Nb5Si3 (10-11) surface (P63/mcm) / r2SCAN / surface formation energy: 2.35 J/m²
Pd5CuTe (P4/mmm) / r2SCAN / volume: 16.4 Å^3/atom
SbAs (C2/m) / r2SCAN+rVV10 / shear modulus μ: 15 GPa / modulus of elasticity in tension: 38 GPa
La5As4H (I4/m) / r2SCAN / magnetic moment per atom: 0.00 μB per atom
Li2NiB2 (P4/mbm) / PBEsol / calculated energy band gap: 0.00 eV
MgAgSb (F-43m) / r2SCAN+rVV10 / shear modulus μ: 22 GPa / modulus of elasticity in tension: 59 GPa; vs experiment: MgAgSb (I-4c2): Young's modulus = 55 GPa (polycrystal, nanostructure, indentation)
Ga3Al2N5 (C2) / r2SCAN / theoretical density: 5.04 g/cc / energy above the lowest-energy combination of other phases: 13 meV atom⁻¹ / E_coh: 5.00 eV atom⁻¹
TiAsO3 (C2) / r2SCAN+U+rVV10 / theoretical density: 4.17 g/cc / energy above the lowest-energy combination of other phases: 39 meV atom⁻¹
Te8O17F15 (P1) / HSE06 / calculated energy band gap: 3.07 eV
Y2NbO5 (C2/m) / r2SCAN / enthalpy of formation: -3.52 eV atom⁻¹
MgCoSb2 (Pnma) / r2SCAN+rVV10 / theoretical density: 6.73 g/cc / energy above the lowest-energy combination of other phases: 149 meV atom⁻¹ / E_coh: 3.22 eV atom⁻¹ / electronic DOS g(EF): 0.44 per eV per atom
Co4PdZn5 (P21), double counting: fixed, bands: r2scan, kelvin: 600 / r2SCAN+DMFT at 600 K with a fixed double counting / magnetic-ion contribution to the states at the poorer edge of the DMFT gap (0 if there is no gap or a wide band sets it): 0.00 %
GdGaO2 (P21) / r2SCAN (remark: the magnetic order is undecided) / magnetic moment per atom: 0.00 μB per atom
YScV2Ge2 (I4mm) / r2SCAN / volume: 19.2 Å^3/atom
Ga4Al10O17 (R-3m) / r2SCAN / theoretical density: 4.23 g/cc / E_coh: 5.80 eV atom⁻¹ / electronic DOS g(EF): 0.054 per eV per atom
Mg4Si (P4/nmm) / r2SCAN / calculated energy band gap: 0.00 eV
KSbO3-type Bi3Os3O11 / r2SCAN (remark: the magnetic order is undecided) / magnetic moment per atom: 0.04 μB per atom
W2O5I2 (C2/m) / r2SCANh / enthalpy of formation: -1.72 eV atom⁻¹
BeZr2O5 (P21/c) / r2SCAN / enthalpy of formation: -3.40 eV atom⁻¹
Y2O2(CN2) (Fmmm) / r2SCAN / B0: 132 GPa
Sc2BiTe (P63/mmc), (10-10) surface / r2SCAN / surface formation energy: 0.63 J/m²
HfNbCu2 (R3m) / r2SCAN / volume: 15.5 Å^3/atom
Ti3W4B8 (Imm2) / r2SCAN / B0: 307 GPa
FePdAl2 (Fm-3m) / LDA / theoretical density: 7.29 g/cc / energy above the lowest-energy combination of other phases: 85 meV atom⁻¹ / electronic DOS g(EF): 0.52 per eV per atom
CaF2 (Pn-3m) / r2SCAN / magnetic moment per atom: 0.00 μB per atom
ZrSnW2N6 (P3) / r2SCAN+rVV10 / magnetic moment per atom: 0.00 μB per atom
LaY2GaO6 (Cc) / r2SCAN / enthalpy of formation: -3.40 eV atom⁻¹
Mn2NiSn (F-43m), double counting: fixed, kelvin: 600 / r2SCAN+DMFT at 600 K with a fixed double counting / magnetic-ion contribution to the states at the poorer edge of the DMFT gap (0 if there is no gap or a wide band sets it): 0.00 %
Li6O2(O2) (P-3m1) / r2SCAN / volume: 8.4 Å^3/atom
CsK2LiGe3Si (Pnma) / r2SCAN / theoretical density: 3.09 g/cc / energy above the lowest-energy combination of other phases: 7 meV atom⁻¹ / E_coh: 2.82 eV atom⁻¹
RuCuZn2 (I4/mmm) / r2SCAN / magnetic moment per atom: 0.00 μB per atom
BiAuHfTe4 (Pnma) / r2SCAN+rVV10 / volume: 30.7 Å^3/atom